r2SCAN gives monoclinic K₂Ge₂Se₅ (P2₁/c) (remark: doubtful) a hole mass (harmonic mean over directions) of 2.654 m_e. PET-OMat-S (machine-learned potential) gives trigonal Pt₂TiS₆ (P3̄1m) (remark: doubtful: it includes the strain energy of another functional's geometry) a formation energy of -0.6 eV/atom. PBEsol gives monoclinic Pt₅Pd (C2/m) (at 7.5 gigapascals) a volume of 15 Å³/atom. AM05 gives orthorhombic Sc₂S₂Te (Immm) ((001)-plane biaxial strain: +3%) a hole mass (harmonic mean over directions) of 0.279 m_e, an energy relative to the unstrained cell of 16.62 meV/atom and a mean in-plane stress, positive in tension of 3.533 GPa. r2SCAN gives Gd3S2F4 (I4/mmm) (-1.5% uniaxial strain along [001]) a spin polarisation near the Fermi level of -92.23 % and a largest spin moment on one atom of 6.686 μB. PBEsol gives wurtzite copper hydride ((0001)-plane biaxial strain: +2.4%) a lattice constant a of 2.897 Å, a lattice constant c of 4.365 Å, a density of 6.756 g/cm³, a mean distance to the nearest neighbour of 1.717 Å, a shortest distance from Cu to its first shell of neighbours of 1.717 Å and a longest distance from Cu to its first shell of neighbours of 1.736 Å. Experiment gives unstrained CuH (wurtzite (B4), P63mc) a density of 6.38 g/cm³. Experiment gives unstrained CuH (wurtzite, P63mc) a = 2.89, c = 4.61 Å (X-ray and neutron diffraction). LDA predicts that Pb2ZrO2Se2 (I4/mmm) has a formation energy of -1.8 eV/atom. PBEsol gives orthorhombic GaBi₂Zr₃ (Cmcm) (remark: without LO-TO splitting) a highest zone-center phonon frequency of 205 cm-1. vdW-DF-cx predicts that LiO3 (Imm2) (+1.2% shear strain between [010] and [100]) has a density of states within about 0.2 eV of the Fermi level of 0.200 states/eV per atom, a mean Fermi velocity of 3.374 10⁵ m/s, an energy relative to the unstrained cell of 0.133 meV/atom and a shear stress of 0.369 GPa. LDA predicts that tetragonal Cu₅Co₃ (P4/mmm) (remark: doubtful: it includes the strain energy of another functional's geometry) has a formation energy of 0.2 eV/atom. PET-OMat-S (machine-learned potential) gives rhombohedral NiK₄P₂ (R3̄m) (remark: not the ground state) a bulk modulus of 18 GPa. LDA gives orthorhombic bromine (Cmce) (at 4 gigapascals) (remark: doubtful) a hole mass (harmonic mean over directions) of 0.212 m_e. r2SCAN gives tetragonal Mn₄Ta₂GeSi (P4/mmm) (fixed V₂Mn₄GeSi cell) an elastic constant C33 of 659.1 GPa, an elastic constant C44 of 145.4 GPa, a Poisson's ratio (Hill average) of 0.317, a longitudinal speed of sound in a polycrystal of 6.936 km/s, a transverse speed of sound in a polycrystal of 3.590 km/s and an elastic Debye temperature of 531.1 K. r2SCAN predicts that rhombohedral PtK₄P₂ (R3̄m) has a density of states within about 0.2 eV of the Fermi level of 0.863 states/eV per atom. SCAN+rVV10 gives Mg2Hg2S3Se (R3m) an onset of strong absorption (10 per μm) of 2.365 eV, a reflectance at 589 nm of 21.06 %, a refractive index at 589 nm of 2.651, an extinction coefficient at 589 nm of 0.321, a refractive index at 193 nm of 2.399 and an extinction coefficient at 193 nm of 1.460. HSE06 gives Ba2ZnTeO6 (R-3m) a lattice constant a of 5.829 Å, a lattice constant c of 28.72 Å, a density of 6.646 g/cm³ and a mean distance to the nearest neighbour of 2.115 Å. Experiment gives it a = 5.824, c = 28.692 Å (12-layer polytype, powder, 295 K, X-ray diffraction). vdW-DF2 predicts that tetragonal Ga₂Cu₂La (P4/nmm) has a density of states within about 0.2 eV of the Fermi level of 0.694 states/eV per atom. SG4 predicts that tetragonal GaNiY₂ (P4/mmm) (fixed Sc₂NiGa cell) has a density of states within about 0.2 eV of the Fermi level of 0.512 states/eV per atom and a mean Fermi velocity of 4.266 10⁵ m/s. PBEsol predicts that monoclinic TaYN₂O (P2₁/c) has a density of 8.493 g/cm³, a mean distance to the nearest neighbour of 2.074 Å, a lattice constant a of 5.585 Å, a lattice constant b of 5.593 Å, a lattice constant c of 7.858 Å and a β of the conventional cell of 90.06 °. HISS+SOC gives triclinic Pt₃PdSi₄ (P1̄) (-4.5% [100] uniaxial strain, lateral dimensions fixed) a density of states within about 0.4 eV of the Fermi level of 0.187 states/eV per atom. r2SCAN predicts that orthorhombic NiCu₂SiSe₄ (Pmn2₁) has a net magnetic moment of 0.2 μB/atom. PBEsol gives TiFe2Ga (P4/mmm) a bulk modulus of 203 GPa. r2SCAN predicts that V4Cu5O12 (C2/c) has a density of 5.445 g/cm³, a mean distance to the nearest neighbour of 1.882 Å, a lattice constant a of 8.236 Å, a lattice constant b of 8.644 Å, a lattice constant c of 12.90 Å and a β of the conventional cell of 108.6 °. r2SCAN predicts that orthorhombic SnAgNi₂ (Ama2) (at 2 gigapascals) has a density of states within about 0.2 eV of the Fermi level of 0.599 states/eV per atom. HISS predicts that rhombohedral Ni₉TiZrY (R3m) has a density of states within about 0.4 eV of the Fermi level of 0.574 states/eV per atom. HSE06 predicts that GdInSe2 (R-3m) has a calculated band gap of 1.1 eV. r2SCAN+D3(BJ) gives TiRh2Al5 (Cm) (-1.6% uniaxial strain along [001]) a calculated band gap of 0.0 eV. r2SCAN gives BaAuZn2Ga (I4mm) an elastic constant C33 of 80.22 GPa, an elastic constant C44 of 25.82 GPa, a Poisson's ratio (Hill average) of 0.371, a longitudinal speed of sound in a polycrystal of 3.213 km/s, a transverse speed of sound in a polycrystal of 1.454 km/s and an elastic Debye temperature of 173.6 K. HSE06 gives trigonal Cu₃CoC₆N₆ (P3̄1m) (fixed CoAg₃C₆N₆ cell) a calculated smallest direct gap of 3.994 eV. HLE17 predicts that tetragonal InPt₂Y₂ (P4/mbm) (remark: doubtful) has a density of states within about 0.2 eV of the Fermi level of 0.556 states/eV per atom. HSE06 predicts that FeNiSi (P63/mmc) has a calculated band gap of 0.0 eV. HSE06 gives rhombohedral GaBiO₃ (R3̄c) a calculated band gap of 3.5 eV.